DFT results

CaZn$_2$P$_2$ [P$\bar{3}$m1, no. 164], -1.5% (10$\bar{1}$0) biaxial strain; GGA-PBEsol (remark: without LO-TO splitting); maximum zone-center phonon frequency (no LO-TO splitting): 310 cm⁻¹
Ni$_3$Cu$_3$In$_2$ [R$\bar{3}$m, no. 166]; PET-OMat-S (machine-learned potential) (remark: without LO-TO splitting); maximum zone-center phonon frequency (no LO-TO splitting): 216 cm⁻¹
zinc blende gallium(III) phosphide [F$\bar{4}$3m, no. 216]; LDA (remark: without LO-TO splitting); maximum zone-center phonon frequency (no LO-TO splitting): 365 cm⁻¹ [measured: highest zone-centre phonon 365 cm⁻¹ (zincblende, quoted experimental phonon frequency)]
aluminium tantalate [I4$_1$md, no. 109]; GGA-PBEsol (remark: without LO-TO splitting); maximum zone-center phonon frequency (no LO-TO splitting): 874 cm⁻¹